Calculated properties

PW91 predicts that a neutral vacancy on the niobium sublattice (VNb) in ζ-niobium pentoxide (supercell size: 28 atoms) has a calculated widest band gap in the vicinity of the Fermi level of 1.619 eV and a calculated E<sub>gap</sub> (HOMO-LUMO) of 0.025 eV. When undoped Nb2O5 (phase not stated) is measured, the band gap is 3.4 eV (approximate). HSE06 hybrid DFT predicts that a gallium atom occupying a tin lattice site (GaSn) in CuCrSnS<sub>4</sub> (Imma, #74) (substituted fraction x = 1/4) has a calculated widest band gap in the vicinity of the Fermi level of 1.020 eV and a calculated E<sub>gap</sub> (HOMO-LUMO) of 0.000 eV. In experiments on undoped CuCrSnS4 (cubic, Fd-3m), the band gap is 0.9 eV. r2SCAN meta-GGA gives sodium manganese dioxide (NaMnO<sub>2</sub>) (P-1, #2) a calculated widest band gap in the vicinity of the Fermi level of 2.086 eV and a calculated E<sub>gap</sub> (HOMO-LUMO) of 2.086 eV. HSE03 gives PbCaTi<sub>2</sub>O<sub>6</sub> (Pmm2, #25) a calculated widest band gap in the vicinity of the Fermi level of 3.639 eV and a calculated E<sub>gap</sub> (HOMO-LUMO) of 3.639 eV. HSE06@PBE gives a neutral vacancy on the oxygen sublattice (VO) (site 1 of 6) in ordered Hf<sub>0.25</sub>Zr<sub>0.75</sub>O<sub>2</sub> (Amm2, #38) (supercell size: 24 atoms) a calculated widest band gap in the vicinity of the Fermi level of 3.756 eV and a calculated E<sub>gap</sub> (HOMO-LUMO) of 2.006 eV. r2SCAN meta-GGA predicts that a gallium atom occupying a germanium lattice site (GaGe) in α-cristobalite germanium dioxide (P4<sub>1</sub>2<sub>1</sub>2, #92) (doped with 25% gallium) has a calculated widest band gap in the vicinity of the Fermi level of 3.781 eV and a calculated E<sub>gap</sub> (HOMO-LUMO) of 0.000 eV. Measurements on undoped GeO2 (rutile, P42/mnm) find a band gap of 4.68 eV (10 K, optical absorption). HSEsol gives Cr substituting for Cu in CdCuF4 (I4/mcm) (1 in 4) (remark: doubtful) a calculated widest band gap in the vicinity of the Fermi level of 3.074 eV. WC gives a neutral vacancy on the indium sublattice (VIn) in InAlO<sub>3</sub> (R32, #155) (supercell size: 40 atoms) a calculated widest band gap in the vicinity of the Fermi level of 2.231 eV and a calculated E<sub>gap</sub> (HOMO-LUMO) of 0.047 eV. mBJ gives a substitutional zinc impurity at the boron site in orthorhombic AlBN2 (Pmc2_1) (site fraction 1/16) a calculated widest band gap in the vicinity of the Fermi level of 5.342 eV and a calculated E<sub>gap</sub> (HOMO-LUMO) of 0.000 eV. WC predicts that InAlP2 (P3m1) has a calculated widest band gap in the vicinity of the Fermi level of 1.371 eV and a calculated E<sub>gap</sub> (HOMO-LUMO) of 1.371 eV. When Al0.5In0.5P (alloy, F-43m) is measured, the smallest direct gap is 2.61 eV (film, 6e+17 carriers per cm³, p-type cladding layer in laser structure, photoreflectance). r2SCAN+rVV10 gives a lanthanum atom occupying a barium lattice site (LaBa) (site 1 of 2) in hexagonal perovskite NaBa<sub>3</sub>Ru<sub>2</sub>O<sub>9</sub> (substituted fraction x = 1/6) (remark: not the ground state) a calculated widest band gap in the vicinity of the Fermi level of 0.627 eV and a calculated E<sub>gap</sub> (HOMO-LUMO) of 0.000 eV. HSE03 gives Pb<sub>2</sub>ZnO<sub>3</sub> (P4mm, #99) a calculated widest band gap in the vicinity of the Fermi level of 2.293 eV and a calculated E<sub>gap</sub> (HOMO-LUMO) of 2.293 eV. r2SCAN meta-GGA gives a lead atom occupying a copper lattice site (PbCu) in stannite-type copper zinc germanium selenide (doped with 12.5% lead) a calculated widest band gap in the vicinity of the Fermi level of 0.284 eV and a calculated E<sub>gap</sub> (HOMO-LUMO) of 0.000 eV. Experiment gives undoped Cu2ZnGeSe4 (I-4) a band gap of 1.38 eV (powder, diffuse reflectance). HSE06 hybrid DFT gives CdHgSSe (P3m1, #156) a calculated widest band gap in the vicinity of the Fermi level of 0.866 eV and a calculated E<sub>gap</sub> (HOMO-LUMO) of 0.866 eV. RPBE gives a lead atom occupying an aluminum lattice site (PbAl) (site 1 of 4) in GaAl<sub>4</sub>AsSb<sub>4</sub> (P1, #1) (substituted fraction x = 1/12) (remark: doubtful) a calculated widest band gap in the vicinity of the Fermi level of 0.683 eV. DFT (PBE) gives a neutral P-on-Sb antisite in Al6PAs4Sb (P3m1) (48-atom cell) a calculated widest band gap in the vicinity of the Fermi level of 0.826 eV and a calculated E<sub>gap</sub> (HOMO-LUMO) of 0.826 eV.